Crystal	Space group	System	Functional	Result	measured
Cu2V4O11	C2/m	-	r2SCAN+U	shear modulus 33 GPa; Young's modulus 90 GPa	-
Y6Pt7Cu	R-3	(10-10) surface	DFT (r2SCAN)	work function 3.18 eV	-
C6H5O3N	P21	-	hybrid DFT (HSE06)	theoretical band gap 3.70 eV	-
TiRhSi	Pnma	(110) surface	DFT (r2SCAN)	work function 4.15 eV	-
TiSnS2	P-3m1	(0001) surface	r2SCAN+rVV10	surface energy 0.21 J/m²	-
MgVO2	R-3m	-	r2SCAN+U+rVV10	theoretical band gap 2.43 eV	-
KHfON	P4/nmm	-	DFT (r2SCAN)	volume 17.1 Å³ per atom	-
MgGeN2	I-42d	-	hybrid DFT (HSE06)	theoretical band gap 4.00 eV	MgGeN2 (Pna21): band gap = 4.28 eV (film, optical transmittance)
Co21Ga2B6	Fm-3m	-	DFT (r2SCAN)	energy of the cheapest swap of two unlike atoms 0.02 eV	-
Ti9Nb9Zn17Ga37	Cmmm	spin-paired calculation	DFT (r2SCAN)	density 7.52 g/cm³; cohesive energy 3.52 eV/atom; states at Fermi level 0.255 per eV per atom	-
Ba4Nb6O13	P4mm	-	DFT (r2SCAN)	net moment 0.00 μB per atom	-
MgAlB4	P6/mmm	-	r2SCAN+rVV10	theoretical band gap 0.00 eV	MgAlB4 (phase not stated): band gap = 0 eV (a metal, no gap)